Calculated properties

Crystal, Symmetry, Case, Functional, Remark, Result, experiment
cubic La4NiAl, F-43m, (211) surface plane, r²SCAN, -, surface energy per unit area 0.9 J/m2, -
LiCu2Cd2In3Se8, Pmm2, -, r2SCAN+rVV10, -, rigidity modulus 18 GPa; E 48 GPa, -
orthorhombic Cs2Cd3S4, Ibam, -, r2SCAN+rVV10, -, calculated density 4.67 g/cc; formation energy with respect to competing phases -43 meV/atom; cohesive energy 3.06 eV/atom, -
La4C9, R3c, -, HSE, -, calculated band gap Eg 1.1 eV, -
rhombohedral KSc2Hf2N5, R-3m, -, r²SCAN, -, E_form -1.8 eV/atom, -
monoclinic sodium lanthanum titanate, C2/m, (110) surface plane, r²SCAN, -, surface energy per unit area 1.1 J/m2, -
rhombohedral tellurium(VI) oxide, R-3c, -, HSE, -, calculated direct band gap 3.01 eV; calculated Eg^SOC 3.02 eV; calculated density 6.32 g/cc; formation energy with respect to competing phases -15 meV/atom, "band gap 3.25 eV (VF3-type rhombohedral (phase I, beta-TeO3), powder), density 5.07 g/cm³"
orthorhombic NbPd3Te, Amm2, -, r²SCAN, -, largest local moment 0.10 μ_B; magnetization 0.01 T; absolute DOS spin polarization at EF 4 %, -
CoAl2O4, Fd-3m, -, r2SCAN+U, -, rigidity modulus 100 GPa; E 260 GPa, "Young's modulus 285 GPa (ceramic, 298 K, extrapolated to zero porosity)"
GaAl3O6, P21/m, (100) surface, the study of adsorption in HSE06+D4 (starting from r2SCAN's structures), -, E_ads(F) from HSE06+D4 2.79 eV, -
monoclinic Sr4Nd4Ga3AlO16, C2, -, r²SCAN, -, cell volume per atom 13 A^3/atom, -
β-trilithium tantalate, C2/c, -, an optimally tuned hybrid with spin-orbit coupling, -, calculated band gap Eg 7.3 eV, smallest direct gap 4.85 eV (diffuse reflectance)
monoclinic GaTi2Nb3O13, P2/m, -, r²SCAN, -, E_form -2.9 eV/atom, -
monoclinic indium(II) telluride, C2/m, "(20-1) surface plane, against: TiO2", r2SCAN+rVV10, -, ionisation potential from a semi-local functional 5.00 eV; χ (semilocal DFT) 4.01 eV, -
tetragonal Cu3Fe3Ga2Te8, P-4, -, r²SCAN, the magnetic order is undecided, magnetic moment 0.0 Bohr magnetons per atom, -
orthorhombic calcium scandium oxide, Cmcm, (131) surface plane, r²SCAN, -, surface energy per unit area 1.3 J/m2, -